Computed values

At the DFT-LDA level, Mg$_2$Li$_2$AsP (P-4m2) (1 + 1 superlattice) shows a V/N of 18 Å³ per atom.
At the GGA-PBEsol level, AlZnNi$_3$Ca (P2/m) shows a V/N of 15 Å³ per atom.
According to WC, Ba2WAlO6 (Fm-3m) has a V/N of 12 Å³ per atom.
According to r2SCAN meta-GGA, Ag$_2$Au$_2$CaBa (P-3m1) has a V/N of 26 Å³ per atom.
According to r²SCAN+SOC, AgCaF$_4$ (I4/mcm) has a V/N of 14 Å³ per atom.
According to GGA-PBEsol, NbTaP$_2$ (Pmm2) (-0.75% biaxial strain in the (010) plane) has a V/N of 15 Å³ per atom.
At the GGA-PBEsol level, Tl3VO4 (Imm2) (+1.5% uniaxial strain along [100]) shows a V/N of 19 Å³ per atom.
At the HSE06 hybrid DFT level, Pb$_4$SSe$_2$Te (Cmmm) shows a V/N of 30 Å³ per atom.
At the rMS-RPBEl level, Rb2NaInBr4 (P2/m) shows a V/N of 41 Å³ per atom.
At the PET-OMAD-S (machine-learned potential) level, VZr2CN2 (Imm2) shows a V/N of 11 Å³ per atom.
At the r²SCAN0 level, AlLi$_2$NaF$_6$ (R-3) shows a V/N of 10 Å³ per atom.
When TiFe2Ga (Fm-3m) is measured, the volume is 12.54 Å³/atom (diffraction). According to GGA-PBEsol, TiFe2Ga (Fm-3m) has a V/N of 12 Å³ per atom.
Measurements on unstrained AuTa3 (Pm-3n) find a volume of 17.78 Å³/atom (diffraction). At the HSE06 hybrid DFT level, A15 AuTa$_3$ (+0.5% uniaxial strain along [001]) shows a V/N of 18 Å³ per atom.
At the r2SCAN meta-GGA level, SnPb$_2$SSe$_2$ (P-3m1) shows a V/N of 28 Å³ per atom.
At the SevenNet-0 (machine-learned potential) level, Zn$_2$Mg$_6$N (P4/mmm) shows a V/N of 18 Å³ per atom.
According to PET-MAD-S 1.6 (machine-learned potential), Au$_3$Sr$_2$Si (Pmm2) has a V/N of 25 Å³ per atom.
According to MS-B86bl, ZrRu6P4 (P-6m2) has a V/N of 14 Å³ per atom.
According to DFT-LDA, PbSnSi$_2$S$_6$ (P312) has a V/N of 22 Å³ per atom.
According to GGA-PBEsol, Au$_2$TiSc (Pmma) has a V/N of 18 Å³ per atom.
At the GGA-PBEsol level, LuLaSe$_3$ (Pnma) shows a V/N of 26 Å³ per atom.
According to DFT-LDA, BiInTe$_2$ (R3m) has a V/N of 32 Å³ per atom.
At the r²SCAN+SOC level, ZrTi$_4$C$_4$ (I4/m) shows a V/N of 12 Å³ per atom.
According to HSE06 hybrid DFT, V2MoN3 (R32) has a V/N of 9 Å³ per atom.
Experimentally, Au (Fm-3m) has a volume of 16.96 Å³/atom (diffraction). At the EAM (force field) level, Au shows a V/N of 17 Å³ per atom.
According to HSE06 hybrid DFT, PtIrW$_2$ (P4/mmm) has a V/N of 15 Å³ per atom.
At the HSE06 hybrid DFT level, Cs$_2$K$_2$SSe (P4mm) shows a V/N of 41 Å³ per atom.
According to DFT-LDA, ZnHf$_3$N (Pm-3m) has a V/N of 16 Å³ per atom.
At the rVV10 level, ZrTe$_2$Se (P2$_1$/m) shows a V/N of 28 Å³ per atom.
Experimentally, HfSi (Pnma) has a volume of 16.97 Å³/atom (diffraction). According to r2SCAN meta-GGA, FeB-type HfSi has a V/N of 17 Å³ per atom.
At the EAM (force field) level, AlAgZr$_2$ (P4/mmm) (+1% uniaxial strain along [110]) shows a V/N of 21 Å³ per atom.
As measured, unstrained Cs2NaAlF6 (R-3m) has a volume of 16.46 Å³/atom (diffraction). At the GGA-PBEsol level, cubic Cs2NaAlF6 (Fm-3m) (+2% biaxial strain in the (001) plane) shows a V/N of 16 Å³ per atom.
According to GGA-PBEsol, MgCa$_3$O$_4$ (Cmmm) (-1.6% uniaxial strain along [001]) has a V/N of 12 Å³ per atom.